First-principles data

wurtzite-derived Zn₃MoN₄
functional: r²SCAN
C11: 252 GPa
C12: 124 GPa
C13: 107 GPa
C22: 249 GPa
C23: 106 GPa
C33: 273 GPa

InPSe2S2 (space group P1)
functional: r2SCAN+rVV10
E_form: -0.42 eV per atom

ZnSnAsP (space group No. 160), absolute temperature 600 K
functional: r²SCAN
frequency ω at which the normalized cumulative κ_L of 100 nm grains reaches 50%: 60 1/cm
frequency ω at which the normalized cumulative κ_L of 100 nm grains reaches 90%: 99 1/cm

LaGaO₃ (space group No. 221)
functional: r²SCAN
mean atomic volume: 11.7 Å³ per atom
measured: LaGaO3 (Pnma): volume 11.78 Å³/atom (diffraction)